Crystal; Space group; Case; measured; Functional; Remark; Result
Zr2AlN; R-3m; -; -; r²SCAN; without LO-TO splitting; ω_max(Γ) 511 cm^-1
Y4Au3Zn; P4/mmm; -; -; AM05; -; volume per atom 22 Å³/atom
1T-MoTe2; -; -; MoTe2 (P63/mmc): highest zone-centre phonon = 290 cm⁻¹ (micro-Raman); rVV10; without LO-TO splitting; ω_max(Γ) 235 cm^-1
HfZrTa2Si2; Cm; -; -; rMS-RPBEl; -; volume per atom 17 Å³/atom
CuGeP2; I-42d; -; -; HSE12; without LO-TO splitting; ω_max(Γ) 376 cm^-1
Ba6HfO8; Fm-3m; -; -; LDA; -; calculated smallest direct gap 2.492 eV
CaInGe; P3m1; -; -; PET-OMAD-S (machine-learned potential); -; frequency of the lowest Γ-point optical mode (negative values denote imaginary frequencies) 110.8 cm^-1
KNaCdTe2; I-4m2; -; -; r2SCAN+D3(BJ); -; formation energy from the elements -0.9 eV/atom
CuRhAl2; P4/mmm; -; -; LDA; -; volume per atom 13 Å³/atom
Zn2AlBiO6; R3; -; -; r²SCAN; without LO-TO splitting; ω_max(Γ) 625 cm^-1
GaAlB2N4; Pm; biaxial ε_∥ = -1.5%, (010) plane; -; LAK; -; volume per atom 8 Å³/atom
Mg2Rh3In; Cmmm; -0.75% uniaxial strain along [100]; -; PET-OMat-S (machine-learned potential); -; volume per atom 16 Å³/atom
MnCoNi4; Pmm2; at a pressure of 20 GPa; -; LDA; -; "DOS within ~0.2 eV of E_F 1.591 states/eV per atom; spin polarization near E_F -6.19 %; highest spin moment of any atom 1.502 Bohr magnetons"
Ba2ScZrO6; Fm-3m; -; -; SevenNet-l3i5 (machine-learned potential); -; volume per atom 15 Å³/atom
Rb3K3Hg3TeSe2; Imm2; -; -; r²SCAN; -; volume per atom 35 Å³/atom
Bi2OSe2; C2/m; -; -; rVV10; -; bulk modulus 29 GPa
Sc2InAl2N5; C2/m; -; -; LDA; -; volume per atom 10 Å³/atom
FeCN2; P-6m2; -; -; r²SCAN; -; magnetic moment per atom 0.0 μB/atom
BaLaMnO4; I4mm; -; -; optB88-vdW; -; calculated bandgap energy 0.0 eV
HfTi4S4Se6; P3m1; uniaxially strained by -3.6% along [1-100], zero transverse strain; -; optB88-vdW; -; DOS within ~0.4 eV of E_F 0.323 states/eV per atom
alpha-Sn; Fd-3m; -; Sn (alpha (diamond cubic), Fd-3m): highest zone-centre phonon = 196.7 cm⁻¹ (film, 300 K, Raman mapping); PET-OMat-S (machine-learned potential); without LO-TO splitting; ω_max(Γ) 177 cm^-1
AgAlSnTe2S2; C2; -; -; PBEsol; -; formation energy from the elements -0.4 eV/atom
SrCuAs; P-6m2; -; -; HSE06; -; DOS within ~0.4 eV of E_F 0.095 states/eV per atom
LaCuPdIn; R3m; on the lattice of LaPtPdIn; -; HSE06; -; calculated bandgap energy 0.0 eV